Formula & Space group & experiment & Method & Volume [Å³/atom] \\
\hline
B11 AuTi & P4/nmm & AuTi (Pm-3m): volume 17.23 Å³/atom (diffraction) & DFT (PBEsol) & 16.4 \\